Computed values

| Compound | Space group | System | Theory | Remark | Result | observed |
|---|---|---|---|---|---|---|
| monoclinic Ga$_{3}$Al$_{3}$N$_{5}$As | Cm | - | PET-OMAD-S (machine-learned potential) | - | shear modulus (VRH average) 79.43 GPa; VRH-averaged elastic modulus E 202.3 GPa | - |
| hexagonal ordered Hf$_{0.5}$Zr$_{0.5}$ | P-6m2 | under biaxial strain of +2% in the (0001) plane, other dimensions fixed | SevenNet-l3i5 (machine-learned potential) | - | frequency of the lowest Γ-point optical mode (negative values denote imaginary frequencies) 67.92 cm^-1 | - |
| tetragonal barium tritelluride | P-42$_{1}$m | - | DFT-PBEsol | - | lattice parameter a 7.920 Å; unit-cell edge length c 4.254 Å; crystal density 6.475 g/cm3; average nearest-neighbor distance ⟨d$_{NN}$⟩ 3.131 Å | a = 7.915, c = 4.43 Å |
| trigonal GaAl$_{2}$BN$_{4}$ | P3m1 | - | MACE-MPA-0 (machine-learned potential) | - | elastic stiffness coefficient c$_{11}$ 230.8 GPa; elastic stiffness coefficient c$_{12}$ 239.5 GPa; elastic stiffness coefficient c$_{13}$ 83.30 GPa; elastic stiffness coefficient c$_{33}$ 450.0 GPa; elastic stiffness coefficient c$_{44}$ 79.47 GPa | - |
| hexagonal NbCu$_{2}$ | P6$_{4}$22 | under 3 GPa pressure | PET-MAD-S 1.6 (machine-learned potential) | - | volume per atom 13.9 Å³ per atom | - |
| A-lanthanum oxide | - | - | vdW-DF-C09 | - | volume per atom 16.0 Å³ per atom | La2O3 (Ia-3): volume = 18.62 Å³/atom (diffraction) |
| monoclinic Hf$_{2}$ZrS$_{2}$Se$_{4}$ | Cm | - | PBE+D3(BJ) | - | volume per atom 23.4 Å³ per atom | - |
| GeSi3 | R3m | - | SevenNet-l3i5 (machine-learned potential) | without LO-TO splitting | highest phonon wavenumber at q = 0 (without LO–TO splitting) 439 cm^-1 | Si0.75Ge0.25 (diamond-type random alloy, Fd-3m): highest zone-centre phonon = 502 cm⁻¹ (film, 300 K, Raman scattering) |
| monoclinic In$_{2}$GeSnO$_{7}$ | Cm | - | DFT-PBE | - | hole effective mass (harmonic mean over directions) 2.049 m_e | - |
| zinc-blende Sn$_{0.5}$Ge$_{0.5}$ | - | - | DFT-PBE | - | lattice parameter a 6.216 Å; crystal density 5.290 g/cm3; average nearest-neighbor distance ⟨d$_{NN}$⟩ 2.692 Å; shortest Ge–neighbor distance in the first coordination shell 2.692 Å; d$_{max}$ from Ge to its first coordination shell 2.692 Å | - |
| ordered WS$_{1.5}$Se$_{0.5}$ | - | two-dimensional crystal | LDA (VWN) | - | calculated smallest valence-to-conduction band gap at the same k-point 1.874 eV | - |
| boron nitride | - | two-dimensional crystal, in-plane strain: +2%, biaxial | DFT-PBE | - | total energy per atom referenced to zero strain 21.78 meV/atom; average in-plane stress (tensile positive) 6.456 N/m | - |